DFT results

We ran PBEsol on IrCoSi2 [No. 4] and found that its a-axis lattice constant is 4.562 Å, its b is 4.594 Å, its cell parameter along the c axis is 4.579 Å, its calculated density is 10.63 g cm⁻³, its average nearest-neighbor distance is 2.356 Å and its lattice angle β of the conventional cell is 90.05 degrees.
We ran PBEsol on an arsenic-for-germanium substitution in antifluorite Mg2Ge (1 in every 8 substituted) and found that its a-axis lattice constant is 6.362 Å, its average bond length at the dopant site (8 nearest neighbors) is 2.822 Å and its ΔV/V (per-atom volumes) is 0.042 %.
We ran PBEsol on Mg2InGa3O8 [No. 166] and found that its a-axis lattice constant is 5.976 Å and its cell parameter along the c axis is 15.00 Å.
We ran PBE on tetragonal CsHF2 [No. 140] and found that its a-axis lattice constant is 6.261 Å and its cell parameter along the c axis is 7.905 Å. Measurements on it find a = 6.14, c = 7.84 Å (α, 313 K).
When Ga5AlP5As [No. 6] is calculated with LDA, the a-axis lattice constant is 6.660 Å, the b is 3.846 Å, the cell parameter along the c axis is 9.419 Å and the lattice angle β of the conventional cell is 90.00 degrees.
When a zinc-for-platinum substitution in MnP-type PtSi (1 in every 16 substituted) is calculated with PBE, the a-axis lattice constant is 5.643 Å, the b is 3.640 Å, the cell parameter along the c axis is 5.993 Å, the average bond length at the dopant site (10 nearest neighbors) is 2.685 Å and the ΔV/V (per-atom volumes) is 0.122 %.
We ran PBEsol on a lead-for-copper substitution (site 1 of 4) in Ag3Cu5O4 [No. 8] (20% Pb-doped) (remark: doubtful) and found that its a-axis lattice constant is 6.187 Å and its b is 5.843 Å.
When a magnesium-for-gallium substitution in GaP (6.25% Mg-doped) is calculated with PBE, the a-axis lattice constant is 5.524 Å, the average bond length at the dopant site (4 nearest neighbors) is 2.490 Å and the ΔV/V (per-atom volumes) is 0.990 %.
When Ge substituting for Al in GaAl2Sb2As [Cm] (1 in 10) is calculated with r2SCAN, the a-axis lattice constant is 7.368 Å, the b is 12.81 Å, the cell parameter along the c axis is 4.262 Å, the average bond length at the dopant site (4 nearest neighbors) is 2.649 Å and the ΔV/V (per-atom volumes) is 0.936 %.
We ran PBEsol on HfZr4N5 [No. 71] and found that its a-axis lattice constant is 3.207 Å, its b is 4.539 Å, its cell parameter along the c axis is 16.08 Å, its calculated density is 8.703 g cm⁻³, its average nearest-neighbor distance is 2.260 Å and its shortest interatomic distance is 2.242 Å.
When Li7Mg [No. 187] is calculated with PBEsol, the a-axis lattice constant is 6.093 Å and the cell parameter along the c axis is 5.004 Å.
We ran PBEsol on a slab model of the (100) surface of InAl6 (approx. thickness: 14 Å, orientation: {221} (parent cubic basis)) and found that its a-axis lattice constant is 2.924 Å, its b is 8.939 Å, its average nearest-neighbor distance is 2.785 Å and its thickness excluding van der Waals radii is 13.46 Å.
We ran PBEsol on a zinc-for-copper substitution in CuBiOTe [No. 129] (1 in every 8 substituted) and found that its a-axis lattice constant is 4.010 Å, its cell parameter along the c axis is 9.598 Å, its average bond length at the dopant site (8 nearest neighbors) is 2.788 Å and its ΔV/V (per-atom volumes) is 1.335 %.
We ran rev-vdW-DF2 on a gold-for-palladium substitution in PtPdSe4 [No. 14] (1 in every 4 substituted) and found that its a-axis lattice constant is 5.815 Å, its b is 5.946 Å, its average bond length at the dopant site (4 nearest neighbors) is 2.596 Å and its ΔV/V (per-atom volumes) is 0.694 %.
We ran PBEsol on TiWRh2 [P4/mmm] and found that its a-axis lattice constant is 2.783 Å, its cell parameter along the c axis is 7.457 Å, its calculated density is 12.58 g cm⁻³, its average nearest-neighbor distance is 2.707 Å and its shortest interatomic distance is 2.704 Å.
We ran LDA on a cadmium-for-thallium substitution in Li5TlIn [No. 160] (1 in every 4 substituted) and found that its a-axis lattice constant is 4.559 Å, its cell parameter along the c axis is 19.72 Å, its average bond length at the dopant site (14 nearest neighbors) is 2.992 Å and its ΔV/V (per-atom volumes) is -0.247 %.
We ran PBE+D3(BJ) on an iodine-for-tellurium substitution (next to 3 Bi) in BiSbSeTe2 [No. 160] (25% I doping, +1.5% biaxial strain in the (0001) plane) and found that its a-axis lattice constant is 4.306 Å, its cell parameter along the c axis is 29.40 Å, its average bond length at the dopant site (3 nearest neighbors) is 3.229 Å and its ΔV/V (per-atom volumes) is 1.290 %.
We ran PBE+D3(BJ) on InGaSe2 [No. 187] and found that its a-axis lattice constant is 3.896 Å and its cell parameter along the c axis is 16.39 Å.
When Sb substituting for Si (site 2 of 2) in GeSi5N8 [I-4] (1 in 10) is calculated with PBE, the a-axis lattice constant is 6.618 Å, the cell parameter along the c axis is 6.747 Å, the average bond length at the dopant site (4 nearest neighbors) is 2.121 Å and the ΔV/V (per-atom volumes) is 5.059 %.
We ran PBEsol on a phosphorus-for-carbon substitution (site 2 of 8) in TiSiC2 [No. 156] (1 in every 24 substituted) and found that its a-axis lattice constant is 3.217 Å, its cell parameter along the c axis is 21.18 Å, its average bond length at the dopant site (4 nearest neighbors) is 2.230 Å and its ΔV/V (per-atom volumes) is 2.139 %.
When a slab model of the (110) surface of RuIrSi2 (with a thickness of about 15 Å) is calculated with PBEsol, the a-axis lattice constant is 4.218 Å, the b is 5.737 Å, the average nearest-neighbor distance is 2.462 Å and the thickness excluding van der Waals radii is 12.80 Å.
We ran PBE on a copper-for-gold substitution (2-fold site) in Au2P3 [No. 12] (1 in every 12 substituted) and found that its a-axis lattice constant is 5.922 Å, its b is 14.66 Å, its cell parameter along the c axis is 4.736 Å, its average bond length at the dopant site (2 nearest neighbors) is 2.284 Å and its ΔV/V (per-atom volumes) is -1.348 %.
We ran PBEsol on Ti substituting for Sn (8-fold site) in shandite-type Ni3Sn2S2 [R-3m] (1 in 8) and found that its a-axis lattice constant is 5.422 Å, its cell parameter along the c axis is 12.77 Å, its average bond length at the dopant site (8 nearest neighbors) is 2.674 Å and its ΔV/V (per-atom volumes) is -2.046 %.
When rutile TiO2 [No. 136] is calculated with LDA, the a-axis lattice constant is 4.548 Å and the cell parameter along the c axis is 2.917 Å. Experiment gives it a = 4.584, c = 2.953 Å (rutile).
When a niobium-for-titanium substitution in TiMoSe4 [No. 187] (11.1% Nb-doped) is calculated with r²SCAN+D3(BJ), the a-axis lattice constant is 3.384 Å, the cell parameter along the c axis is 12.83 Å, the average bond length at the dopant site (6 nearest neighbors) is 2.564 Å and the ΔV/V (per-atom volumes) is 0.023 %.
We ran PBEsol on HfZrPdPtSi2 [No. 26] and found that its a-axis lattice constant is 3.866 Å, its b is 7.533 Å, its cell parameter along the c axis is 6.551 Å, its calculated density is 10.92 g cm⁻³, its average nearest-neighbor distance is 2.553 Å and its shortest interatomic distance is 2.453 Å.
We ran r2SCAN on KAsF6 [No. 148] and found that its a-axis lattice constant is 7.263 Å, its cell parameter along the c axis is 7.141 Å, its calculated density is 3.482 g cm⁻³, its average nearest-neighbor distance is 1.882 Å and its shortest interatomic distance is 1.746 Å. In the lab, KAsF6 (R-3) shows a = 7.39 Å (single crystal, single-crystal XRD).
We ran r2SCAN on a sulfur-for-phosphorus substitution in BaCuP [No. 194] (1 in every 8 substituted) and found that its a-axis lattice constant is 4.179 Å, its cell parameter along the c axis is 9.255 Å, its average bond length at the dopant site (3 nearest neighbors) is 2.627 Å and its ΔV/V (per-atom volumes) is 0.050 %.
We ran r2SCAN on MoO2 [No. 227] and found that its a-axis lattice constant is 8.206 Å, its calculated density is 6.151 g cm⁻³, its average nearest-neighbor distance is 2.042 Å and its shortest interatomic distance is 2.042 Å. In experiments on MoO2 (P21/c), the density is 6.47 g/cm³ (given as specific gravity).
When Ge substituting for B (next to 4 N) in B4N3As [Pmm2] (12.5% Ge) is calculated with r2SCAN, the a-axis lattice constant is 2.946 Å, the b is 5.715 Å, the cell parameter along the c axis is 4.045 Å, the average bond length at the dopant site (4 nearest neighbors) is 1.995 Å and the ΔV/V (per-atom volumes) is 11.44 %.
When NaReO4 [I41/a] is calculated with r2SCAN, the a-axis lattice constant is 5.335 Å, the cell parameter along the c axis is 11.58 Å, the calculated density is 5.506 g cm⁻³, the average nearest-neighbor distance is 1.870 Å and the shortest interatomic distance is 1.745 Å. In the lab, it shows a = 5.36, c = 11.72 Å (scheelite type) and a density of 5.24 g/cm³.
When Ga3Al2As5 [No. 160] is calculated with PBE, the a-axis lattice constant is 4.062 Å and the cell parameter along the c axis is 49.67 Å.